Computed values

Compound & Space group & Case & Method & Remark & Calculated energy gap [eV] & expt. \\
\hline
alpha-Hf & - & (11$\bar{2}$0) facet, d$_{slab}$ = 6.4 Å & PBE & - & 0.00 & bulk Hf (P63/mmc): band gap = 0 eV (a metal, no gap) \\
B2NP & Cm & - & PBE+D3(BJ) & doubtful: it relaxed to a cell whose proportions differ from the given one's by over 8% & 0.00 & - \\
BiSbO4 & Cmmm & - & HSEsol & - & 1.81 & - \\
ScGe$_{2}$SbSe$_{5}$ & P3m1, trigonal & two-dimensional structure, 2 ML & r2SCAN & - & 0.00 & - \\
BiSbTe$_{3}$ & C2/m, monoclinic & two-dimensional structure, 2 ML & HSE06@PBE & - & 0.84 & - \\
ordered MoSeS$_{0.5}$Te$_{0.5}$ & - & two-dimensional structure & LAK & - & 1.50 & - \\
Bi3Se4 & R-3m & sheet, 1 layer & r²SCAN+D4 & - & 0.00 & - \\
Ga$_{2}$ScYO$_{6}$ & R3, rhombohedral & - & PBE & - & 3.61 & - \\
Al$_{3}$CuTi & P3m1, trigonal & (11$\bar{2}$0) facet, d$_{slab}$ = 4.2 Å & PBEsol & - & 0.00 & - \\
WSSe & P3m1, trigonal & two-dimensional structure, 2 ML & HSE03 & - & 1.58 & WSSe (P3m1): optical gap = 1.89 eV (film, 1 layer, 4 K, reflectance contrast and photoluminescence) \\
NiTiSi$_{2}$ & Pmn2$_{1}$, orthorhombic & (100) facet, d$_{slab}$ = 7.6 Å & PBE & - & 0.00 & - \\
WRuAl & P-62m & - & PBE & - & 0.00 & - \\